First-principles data

Task: estimate the HSE06 result for Lu4FeMg3 intermetallic (P4/mmm).
Answer: mean density of states in a window of roughly ±0.2 eV centred on EF 0.350 states/eV per atom

In the lab, SnAu (P63/mmc) shows a Young's modulus of 71 GPa (resonance). In the lab, SnAu (δ, P63/mmc) shows a Poisson's ratio of 0.3 (bulk specimen, resonance).
Q: What does r2SCAN give for SnAu intermetallic (R-3m)?
A: The mean density of states in a window of roughly ±0.2 eV centred on EF is 0.413 states/eV per atom, the ⟨vF⟩ is 14.03 10⁵ m/s, the Voigt–Reuss–Hill shear modulus is 15.50 GPa, the polycrystalline Young's modulus (Hill) is 43.62 GPa, the relative energy vs. the P63/mmc polymorph is 37.53 meV per atom and the Poisson's ratio (Hill) is 0.407.

Task: estimate the PBEsol result for molybdenum silicide (Mo2Si) (P-31m) (under biaxial strain of +1.5% in the (0001) plane, other dimensions fixed).
Answer: mean density of states in a window of roughly ±0.2 eV centred on EF 0.459 states/eV per atom, strain energy per atom 7.507 meV per atom and average in-plane normal stress (+ tensile, − compressive) 4.775 GPa

Task: estimate the r2SCAN result for IrPt intermetallic (I4_1/amd) (using the IrCo cell parameters).
Answer: mean density of states in a window of roughly ±0.2 eV centred on EF 0.755 states/eV per atom and ⟨vF⟩ 6.271 10⁵ m/s

Task: estimate the r2SCAN result for Hf2OCl5 (I4/mmm).
Answer: mean density of states in a window of roughly ±0.2 eV centred on EF 0.315 states/eV per atom

Task: estimate the BLYP result for cobalt nickel selenide (CoNi3Se4) (P-43m).
Answer: mean density of states in a window of roughly ±0.2 eV centred on EF 0.757 states/eV per atom, degree of spin polarisation around EF 33.96 % and highest spin moment of any atom 1.037 μB

Task: estimate the AM05 result for yttrium iridium indium germanide (Y2Ir4InGe3) (P-4m2).
Answer: mean density of states in a window of roughly ±0.2 eV centred on EF 0.571 states/eV per atom

Task: estimate the PBEsol result for Ir5Ni intermetallic (Amm2) (at 4 GPa).
Answer: mean density of states in a window of roughly ±0.2 eV centred on EF 1.314 states/eV per atom

Task: estimate the LDA (VWN) result for ScHfCu4Ga2 intermetallic (P4/mmm).
Answer: mean density of states in a window of roughly ±0.2 eV centred on EF 0.628 states/eV per atom

Task: estimate the optPBE-vdW result for ScPd2Ga4 intermetallic (R-3m).
Answer: mean density of states in a window of roughly ±0.2 eV centred on EF 0.378 states/eV per atom

Q: What does PBEsol give for In5SbAs4 (I4/mmm)?
A: The mean density of states in a window of roughly ±0.2 eV centred on EF is 0.551 states/eV per atom.

Q: What does LDA give for cobalt nickel germanide (Co3NiGe4) (C2/m)?
A: The mean density of states in a window of roughly ±0.2 eV centred on EF is 0.534 states/eV per atom.

Task: estimate the PBEsol result for β-MoGe2 (I4/mmm) (+1.5% uniaxial strain along [100]).
Answer: mean density of states in a window of roughly ±0.2 eV centred on EF 0.233 states/eV per atom, ⟨vF⟩ 3.932 10⁵ m/s, strain energy per atom 2.832 meV per atom and σ (uniaxial, tension positive) 4.145 GPa

Q: What does rSCAN give for HgS (Pm-3m)?
A: The mean density of states in a window of roughly ±0.2 eV centred on EF is 0.927 states/eV per atom and the ⟨vF⟩ is 4.024 10⁵ m/s.

Q: What does vdW-DF3-opt1 give for PtCu intermetallic (Cmmm)?
A: The mean density of states in a window of roughly ±0.2 eV centred on EF is 0.679 states/eV per atom.

Q: What does WC give for infinite-layer SrCuO2 (under biaxial strain of -3.6% in the (100) plane, other dimensions fixed)?
A: The mean density of states in a window of roughly ±0.2 eV centred on EF is 0.173 states/eV per atom and the ⟨vF⟩ is 6.863 10⁵ m/s.